{"compound": "SnSi3(11-20) slab", "space_group": "No. 156", "system": "H-capped slab of thickness 12.2 Å", "method": "DFT (PBE)", "VBM depth below vacuum [eV]": 4.43}
{"compound": "phenacite-type germanium nitride(0001) slab", "system": "4.6 Å thick", "method": "DFT (PBEsol)", "VBM depth below vacuum [eV]": 6.14}
{"compound": "orthorhombic germanium selenide", "system": "free-standing 2D crystal, 3 monolayers", "method": "RPBE", "VBM depth below vacuum [eV]": 4.62, "lab value": "GeSe (orthorhombic layered, Pnma): ionisation energy = 5.48 eV (XPS)"}
{"compound": "Cu2GeSe3", "space_group": "Cc", "system": "(010) surface, 17.9 Å film", "method": "r2SCAN+D3(BJ)-ATM", "VBM depth below vacuum [eV]": 4.90}
{"compound": "ScZnAlO4(11-20) slab", "space_group": "No. 160", "system": "4.8 Å thick", "method": "r2SCAN meta-GGA", "VBM depth below vacuum [eV]": 5.93}
{"compound": "Ga2AlP2As(11-20) slab", "space_group": "No. 156", "system": "5.9 Å thick", "method": "r2SCAN meta-GGA", "VBM depth below vacuum [eV]": 5.64}
{"compound": "scheelite-type lead tungstate(001) slab", "space_group": "No. 88", "system": "11.9 Å thick", "method": "PBE0@PBE", "VBM depth below vacuum [eV]": 8.27}
{"compound": "germanium monosulfide(11-20) slab", "space_group": "No. 160", "system": "11.3 Å thick", "method": "RPBE", "VBM depth below vacuum [eV]": 4.67, "lab value": "GeS (orthorhombic (GeS-type, Pnma)): ionisation energy = 5.7 eV (photoemission)"}
{"compound": "Al2GaPAs2", "space_group": "Imm2", "system": "(100) surface, 4.0 Å film", "method": "DFT (PBEsol)", "VBM depth below vacuum [eV]": 5.56}
{"compound": "potassium hexafluorotitanate(10-10) slab", "space_group": "No. 164", "system": "19.8 Å thick", "method": "DFT (PBEsol)", "VBM depth below vacuum [eV]": 7.45}
{"compound": "MgSiO3", "space_group": "C2/m", "system": "(100) surface, 20.7 Å film", "method": "DFT (PBE)", "VBM depth below vacuum [eV]": 6.49}
{"compound": "ScTaO4", "space_group": "C2/m", "system": "(001) surface, 6.5 Å film", "method": "DFT (PBEsol)", "VBM depth below vacuum [eV]": 6.66}
{"compound": "β-gallium oxide(100) slab", "system": "12.1 Å thick", "method": "DFT (PBE)", "VBM depth below vacuum [eV]": 7.03}
{"compound": "InGaN2", "system": "(010) film, about 12 Å thick (on the ordered crystal's own axes), with Sc for the outermost In", "method": "DFT (PBEsol)", "VBM depth below vacuum [eV]": 3.53}
{"compound": "SiGe3(010) slab", "space_group": "No. 44", "system": "H-capped slab of thickness 19.6 Å", "method": "DFT-LDA", "VBM depth below vacuum [eV]": 4.23}
{"compound": "Cd2AsI", "space_group": "No. 156", "system": "free-standing 2D crystal, 1-layer slab", "method": "PBE+D3(BJ)+SOC", "VBM depth below vacuum [eV]": 4.08}